Calculations on KTaB2O6 in Pmc21 with DFT-PBEsol yield a high-frequency dielectric constant ε∞ of 3.33, a lowest zone-centre optical mode frequency of -15 cm-1, a highest zone-centre phonon wavenumber with the longitudinal-optical (LO) correction of 1505 cm-1, a largest principal component of the Born dynamical charge on tantalum of 9.57 e and a largest principal refractive index of 1.86.

With r²SCAN+rVV10, we obtain for Ba2PbO3 in #71 a formation enthalpy of -2.26 eV per atom.

With DFT-PBEsol, we obtain for Sc2BeZn3 in #166 an ω_log of 19.3 meV, a London penetration depth λL in the clean limit of 58 nm, a ξ0 (clean limit) of 169 nm, a Fermi-surface variation of the superconducting energy gap Δ of 60 %, a product λ⟨ω²⟩ of EPC constant and mean square phonon frequency of 278 meV² and a thermodynamic critical magnetic field at 0 K of 26 mT.

With DFT-PBEsol, we obtain for ε-HfH2 a resistivity ρ at 300 K of 11.9 μΩ-cm.

Measurements on BaAg2As2 (I4/mmm) find a volume of 23.02 Å³/atom (295 K, diffraction). Calculations on BaAg2As2 in #139 with r²SCAN+rVV10 yield a cell volume per atom of 23.1 Å³/atom.

With r²SCAN+rVV10, we obtain for K3NaAu2As2 in #11 (remark: without LO-TO splitting) a maximum zone-center phonon frequency (no LO-TO splitting) of 219 cm-1.

Calculations on Cu3ScSe3 in #148 with DFT-HSE06 yield a calculated band-gap energy of 1.79 eV.

Calculations on BiSeCl in #62 with r²SCAN+D4 yield a net magnetic moment μ of 0.00 Bohr magnetons per atom.

With r²SCAN+rVV10, we obtain for Mg2MnAs2 in #164 a largest atomic magnetic moment of 4.48 μ_B, a magnetisation μ0M of 0.00 T and an energy advantage of parallel spin alignment over the best alternative arrangement of -15 meV per magnetic atom.

With r²SCAN+D4, we obtain for CICl4 in #139 a net magnetic moment μ of 0.00 Bohr magnetons per atom.

Calculations on Ra2LaSbO6 in #225 with DFT-r2SCAN yield a modulus of rigidity (G) of 63 GPa and a Young's modulus of elasticity of 163 GPa.

With a learned potential, harmonic, on a structure that the potential relaxed and DFT didn't, we obtain for ZrVO3(PO4) in #148 a wavenumber of the lowest-lying q = 0 optical phonon computed with an ML potential (negative for an unstable mode) of 45 cm-1, a maximum phonon frequency at Γ from a machine-learned interatomic potential (no NAC) of 1182 cm-1, a MLIP-predicted frequency of the softest cell-doubling mode (negative for an unstable mode) of -15 cm-1 and a MLIP maximum phonon frequency of 1280 cm-1.

Calculations on Nb4C2PBr2 in #160 with r²SCAN+rVV10 yield a transport spin polarisation Pt (negative for minority spin) of 0.0 %, a √⟨v_F²⟩ of 5.33 10⁵ m/s, a lowest plasma frequency ωp along any direction of 0.94 eV, a resistivity–mean free path product of 19.5 10⁻¹⁶ Ω m², a minimum ρλ over the transport axes of 13.4 10⁻¹⁶ Ω m² and a worst-axis ρλ product of 205.9 10⁻¹⁶ Ω m².

With DFT-r2SCAN, we obtain for ScSbO4 in #65 a crystal density of 5.38 g/cm^3, a ΔE vs. competing phases of -83 meV atom⁻¹ and an E_coh per atom of 5.54 eV per atom.

Calculations on HgPt4S5 in #13 with r²SCAN+rVV10 (remark: without LO-TO splitting) yield a maximum zone-center phonon frequency (no LO-TO splitting) of 468 cm-1.

With DFT-HSE06, we obtain for KSmCu2As2 in P63/mmc (remark: 4f levels left out) a calculated band-gap energy of 0.00 eV.